First-principles data

PBEsol+D3 gives α-cristobalite-like carbon dioxide a directionally averaged hole effective mass (harmonic mean) of 1.396 m0.
mBJ gives Mg$_3$Ti$_2$O$_7$ in Cmc2$_1$, no. 36 a directionally averaged hole effective mass (harmonic mean) of 1.317 m0.
DFT-PBE gives Sc$_5$Ga$_2$N$_7$ in R$\bar{3}$m, no. 166 (+1.5% (0001) biaxial strain, out-of-plane dimension fixed) a directionally averaged hole effective mass (harmonic mean) of 0.622 m0, a strain energy per atom of 7.378 meV atom⁻¹ and an average in-plane stress (tensile positive) of 7.191 GPa.
DFT-PBEsol gives Cs2LiLaF6 in Fm-3m (remark: doubtful) a directionally averaged hole effective mass (harmonic mean) of 3.118 m0.
PBE+D3(BJ) gives rhombohedral LiAlS2 in R3m, #160 (on the lattice of LiAlSe2) (remark: doubtful) a directionally averaged hole effective mass (harmonic mean) of 1.016 m0.
WC predicts that ordered Ga$_{0.5}$Al$_{0.5}$Sb in P3m1, no. 156 has a directionally averaged hole effective mass (harmonic mean) of 0.077 m0.
DFT-PBEsol gives Ti$_2$GeO$_6$ in C2, no. 5 (remark: doubtful) a directionally averaged hole effective mass (harmonic mean) of 2.684 m0.
DFT-r2SCAN gives rorisite (CaFCl) (ε$_{biax}$ = +1.2% in the (100) plane) (remark: doubtful) a directionally averaged hole effective mass (harmonic mean) of 6.452 m0.
DFT-PBE predicts that MgCd$_2$SSe$_2$ in P$\bar{3}$m1, no. 164 has a directionally averaged hole effective mass (harmonic mean) of 0.400 m0, a Hill shear modulus of 33.31 GPa, an isotropic Young's modulus in the Voigt–Reuss–Hill (VRH) scheme of 85.27 GPa, an elastic stiffness c11 of 110.3 GPa and an elastic stiffness c12 of 41.11 GPa.
DFT (LDA) gives WS$_2$ (tungsten disulfide) in P6$_3$/mmc, no. 194 (+3.6% (0001) biaxial strain, out-of-plane dimension fixed) a directionally averaged hole effective mass (harmonic mean) of 0.560 m0. As measured, WS2 (single layer, P63/mmc) has a hole mass of 0.4 m_e (monolayer, film, 110 K, ARPES).
DFT-PBEsol predicts that InAsO4 in P3121 (+2.4% biaxial strain in the (0001) plane, other dimensions held) (remark: doubtful) has a directionally averaged hole effective mass (harmonic mean) of 5.806 m0.
DFT-PBEsol predicts that Si2CO6 in C222 (remark: doubtful) has a directionally averaged hole effective mass (harmonic mean) of 2.422 m0.